MnN2Se2 [C2/m], spins up-up-down | rMS-RPBEl | electronic DOS in a window of about ±0.4 eV centered on the Fermi energy 0.298 states/eV per atom | spin polarisation in the vicinity of the Fermi level -6.60 % | maximum site-projected spin moment 3.002 μ_B
HfVSe₃Te [Pm], opposite spins on successive (001) layers | MVS | electronic DOS in a window of about ±0.4 eV centered on the Fermi energy 0.539 states/eV per atom | spin polarisation in the vicinity of the Fermi level 5.99 % | maximum site-projected spin moment 1.494 μ_B
Ga3PAs2 [C2/c] | LDA | electronic DOS in a window of about ±0.4 eV centered on the Fermi energy 0.470 states/eV per atom
ZrNbCu₂Sn₄ [Cmm2], ordered variant in Cmm2 | r²SCAN | electronic DOS in a window of about ±0.4 eV centered on the Fermi energy 0.307 states/eV per atom | ΔE relative to the P4mm configuration 0.768 meV atom⁻¹
YZnAl [P63/mmc] | GGA-PBEsol | electronic DOS in a window of about ±0.4 eV centered on the Fermi energy 0.580 states/eV per atom
Ag₂CuAu₉ [C2/m], (100) in-plane biaxial strain of +0.75% | GGA-PBEsol | electronic DOS in a window of about ±0.4 eV centered on the Fermi energy 0.270 states/eV per atom | E(ε) − E(0) 1.110 meV atom⁻¹ | half-trace of the in-plane stress tensor (compression negative) 1.468 GPa
Ni₃GeTe₂ [P6₃/mmc] | r2SCAN+D3(BJ) | electronic DOS in a window of about ±0.4 eV centered on the Fermi energy 0.538 states/eV per atom
C18H12N2Se2 [P-1], at 2 GPa | HSE06+D3(BJ) | electronic DOS in a window of about ±0.4 eV centered on the Fermi energy 0.046 states/eV per atom
FeCr₂S₄ [Fd-3m], ε_[001] = +0.5%, uniaxial | r²SCAN | electronic DOS in a window of about ±0.4 eV centered on the Fermi energy 0.361 states/eV per atom | spin polarisation in the vicinity of the Fermi level 96.17 % | maximum site-projected spin moment 3.204 μ_B [expt.: unstrained FeCr2S4 (Fd-3m): ordered moment = 4.2 μB (powder, for Fe, neutron diffraction)]
Fe2Cu3Ge [P63/mmc] | r²SCAN | electronic DOS in a window of about ±0.4 eV centered on the Fermi energy 0.571 states/eV per atom | spin polarisation in the vicinity of the Fermi level -43.38 % | maximum site-projected spin moment 3.011 μ_B
Cr₄ZrSe₈ [P-3m1], (0001) in-plane biaxial strain of +2.25% | GGA-PBEsol | electronic DOS in a window of about ±0.4 eV centered on the Fermi energy 0.411 states/eV per atom | spin polarisation in the vicinity of the Fermi level 57.55 % | maximum site-projected spin moment 2.799 μ_B | E(ε) − E(0) 7.060 meV atom⁻¹ | half-trace of the in-plane stress tensor (compression negative) 2.642 GPa
Co₃CuPtNi₃ [Fmmm] | r²SCAN | electronic DOS in a window of about ±0.4 eV centered on the Fermi energy 0.885 states/eV per atom | spin polarisation in the vicinity of the Fermi level -65.37 % | maximum site-projected spin moment 2.028 μ_B
ZrWN₂ [P-6], (0001) in-plane biaxial strain of -1% | r²SCAN | electronic DOS in a window of about ±0.4 eV centered on the Fermi energy 0.161 states/eV per atom | E(ε) − E(0) 4.844 meV atom⁻¹ | half-trace of the in-plane stress tensor (compression negative) -6.315 GPa
UAu₂Sn [R-3m] | v2-sregTM | electronic DOS in a window of about ±0.4 eV centered on the Fermi energy 1.102 states/eV per atom | maximum site-projected spin moment 2.420 μ_B
Fe₅CoGa₂ [Pbam], -1.5% strain along [100], no Poisson relaxation | GGA-PBEsol | electronic DOS in a window of about ±0.4 eV centered on the Fermi energy 0.764 states/eV per atom | spin polarisation in the vicinity of the Fermi level -47.40 % | maximum site-projected spin moment 2.388 μ_B | E(ε) − E(0) 3.140 meV atom⁻¹ | longitudinal stress in uniaxial tension (+) or compression (−) -5.378 GPa
TaPtTe₅ [Cmcm], (010) in-plane biaxial strain of -3% | rev-vdW-DF2 | electronic DOS in a window of about ±0.4 eV centered on the Fermi energy 0.307 states/eV per atom | E(ε) − E(0) 24.24 meV atom⁻¹ | half-trace of the in-plane stress tensor (compression negative) -4.688 GPa